Simulation summary

Formula; Space group; System; expt.; Functional; Computed E_gap [eV]
InGa3N4; P-4m2; +2.25% uniaxial strain along [100], other dimensions held; In0.25Ga0.75N (alloy, wurtzite, P63mc): band gap 2.71 eV (film, spectroscopic ellipsometry); SCAN0; 2.73
ordered In0.5Ga0.5P0.5As0.5; No. 156; -; -; HISS; 1.26
Cu1 Sb2 Te2 Tl3; No. 115; -; -; HSE06; 0.00
Rh7 Ti1; No. 225; -; -; HSEsol; 0.00